Task: estimate the r2SCANh+SOC result for CdZn4Se4Te in Cm.
Answer: calculated bandgap energy 1.81 eV

Q: What does r2SCAN meta-GGA give for SrBi$_2$O$_6$ in #162 (at 3 GPa)?
A: The calculated bandgap energy is 1.85 eV.
In the lab, SrBi2O6 (P-31m) at ambient pressure shows an optical gap of 1.93 eV (diffuse reflectance).

Task: estimate the GGA-PBEsol result for Li$_2$CdSiSe$_2$STe in #8.
Answer: cell volume per atom 23.8 Å^3/atom

Q: What does vdW-DF2 give for PdCuSc$_2$ in #225 (on the lattice of PdCuAl2) (remark: without LO-TO splitting)?
A: The highest phonon wavenumber at q = 0 (without LO–TO splitting) is 293 cm-1.

Q: What does r2SCAN meta-GGA give for Mg$_2$Hf$_4$CN in #164 (on the lattice of Mg2Ti4CN)?
A: The average nearest-neighbor distance is 2.377 Å and the average nearest-neighbor distance at the 3-coordinate Hf site is 2.174 Å.

Task: estimate the SevenNet-0 (machine-learned potential) result for GaMoO4F in P4/nmm (at 4 GPa).
Answer: lowest optical-branch frequency at the BZ center (negative for an imaginary mode) -94.96 cm-1

Task: estimate the r2SCAN meta-GGA result for Sr4SnAs in Cmcm.
Answer: cell volume per atom 35.8 Å^3/atom

Q: What does GLLB-SC give for In$_4$Se$_5$S in #8 (-2.4% uniaxial strain along [010])?
A: The calculated minimum direct band gap is 1.482 eV.

Q: What does MACE-MPA-0 (machine-learned potential) give for Na2AgPO4 in I-42m (remark: without LO-TO splitting)?
A: The highest phonon wavenumber at q = 0 (without LO–TO splitting) is 923 cm-1.

Q: What does SevenNet-0 (machine-learned potential) give for CsO$_3$I in #160?
A: The cell volume per atom is 21.9 Å^3/atom.
Experiment gives CsO3I (R3m) a volume of 20.37 Å³/atom (296 K, diffraction).

Task: estimate the r2SCAN meta-GGA result for GaVO$_4$ (gallium orthovanadate) in #141 (at 6 GPa) (remark: doubtful: two programs disagree under PBEsol).
Answer: Δn (n$_e$ − n$_o$) 0.077

Task: estimate the HISS+SOC result for SrPbSb$_2$O$_4$Cl$_2$ in #38.
Answer: lowest optical-branch frequency at the BZ center (negative for an imaginary mode) 71.06 cm-1